{"formula": "Fe2Mn2Al", "sg": "R-3m", "xc": "PET-OMat-S (machine-learned potential)", "shear modulus (Hill average) [GPa]": 77.10, "Young's modulus (Hill average) [GPa]": 197.6, "elastic constant C11 [GPa]": 301.3, "elastic constant C12 [GPa]": 85.42, "elastic constant C13 [GPa]": 65.75, "elastic constant C33 [GPa]": 319.4}
{"formula": "PbCoFe₂", "sg": "F4̄3m, No. 216", "xc": "PET-OMat-S (machine-learned potential)", "volume [Å³/atom]": 14}
{"formula": "Sn₂Ge₅Si", "sg": "P3m1, No. 156", "xc": "r2SCAN-L", "volume [Å³/atom]": 26}
{"formula": "HgPt₂Fe", "sg": "P4/mmm, No. 123", "xc": "WC", "calculated band gap [eV]": 0.0}
{"formula": "Cs2HgGeSe4", "sg": "I-4", "xc": "PBEsol", "lowest optical phonon at the zone centre (negative if imaginary) [cm⁻¹]": 20.57}
{"formula": "TiMoN", "sg": "P4/nmm", "xc": "PET-MAD-S 1.6 (machine-learned potential)", "volume [Å³/atom]": 12}
{"formula": "vacancy-ordered double perovskite cesium hafnium chloride", "xc": "SG4", "calculated band gap [eV]": 4.3, "measured": "optical gap 5.6 eV (powder, photoluminescence excitation maximum of the intrinsic 375 nm emission)"}
{"formula": "MnSr₂O₃", "sg": "Immm, No. 71", "case": "-1% uniaxial strain along [010]", "xc": "PBEsol", "calculated band gap [eV]": 0.0}
{"formula": "Au₂MgSe₄", "sg": "I4₁/a, No. 88", "xc": "PBEsol", "shear modulus (Hill average) [GPa]": 23.28, "Young's modulus (Hill average) [GPa]": 62.04, "elastic constant C11 [GPa]": 88.09, "elastic constant C12 [GPa]": 38.32, "elastic constant C13 [GPa]": 47.91}
{"formula": "ZnCoRhTa", "sg": "I4̄m2, No. 119", "case": "at 20 GPa", "xc": "r2SCAN", "lowest optical phonon at the zone centre (negative if imaginary) [cm⁻¹]": 169.5}
{"formula": "Cu2GeSe3", "sg": "P31m", "xc": "PBEsol", "volume [Å³/atom]": 21, "measured": "Cu2GeSe3 (Cc): volume 21.48 Å³/atom (293 K, diffraction)"}
{"formula": "Pb4CdS3Se2", "sg": "I4mm", "xc": "LDA", "energy of formation [eV/atom]": -0.5}
{"formula": "Ga₂Se₂S", "sg": "Cm, No. 8", "xc": "Hartree-Fock", "transverse speed of sound in a polycrystal [km/s]": 2.162, "elastic Debye temperature [K]": 229.6}
{"formula": "SnAu₂Mg", "sg": "P4/mmm, No. 123", "xc": "r2SCAN", "volume [Å³/atom]": 19}
{"formula": "ZnCd₅SeS₃Te₂", "sg": "Cm, No. 8", "case": "-1% biaxial strain in the (010) plane", "xc": "HISS+SOC", "volume [Å³/atom]": 27}
{"formula": "InZn₂LaMg", "sg": "I4̄m2, No. 119", "xc": "LDA", "density of states within about 0.2 eV of the Fermi level [states/eV per atom]": 0.568}
{"formula": "Zn₂AuTa₃", "sg": "P4/mmm, No. 123", "case": "on the lattice of Ta3CuZn2", "xc": "rVV10", "density of states within about 0.2 eV of the Fermi level [states/eV per atom]": 0.482}
{"formula": "BeRbK₃Sb₂", "sg": "R3m, No. 160", "xc": "r2SCAN+D3(BJ)", "mean electron mass [m_e]": 0.28}
{"formula": "CsK3H4O4", "sg": "P1", "xc": "r2SCAN+D3(BJ)", "mean electron mass [m_e]": 0.44}
{"formula": "Sc₂N", "sg": "P6₃mc, No. 186", "case": "+3.6% biaxial strain in the (11-20) plane, other dimensions held", "xc": "OFR2", "density of states within about 0.2 eV of the Fermi level [states/eV per atom]": 0.814, "energy relative to the unstrained cell [meV/atom]": 28.90, "mean in-plane stress, positive in tension [GPa]": 7.814}
{"formula": "vanadium diphosphide", "sg": "C2/m, No. 12", "xc": "r2SCAN", "density of states within about 0.2 eV of the Fermi level [states/eV per atom]": 0.132}
{"formula": "Sn₃AgSr₂", "sg": "Cm, No. 8", "xc": "HSE06", "density of states within about 0.2 eV of the Fermi level [states/eV per atom]": 0.362}
{"formula": "AlB2-type chromium diboride", "xc": "PBEsol+DMFT", "largest lasting moment of a d shell in the paramagnet [μB]": 1.029, "largest instantaneous moment of a d shell [μB]": 2.138, "mass enhancement of the quasiparticles": 2.518}
{"formula": "BiLu₂SbO₆", "sg": "R3, No. 146", "case": "-0.5% biaxial strain in the (0001) plane", "xc": "HSE06+BSE", "refractive index at 589 nm with excitons": 2.419}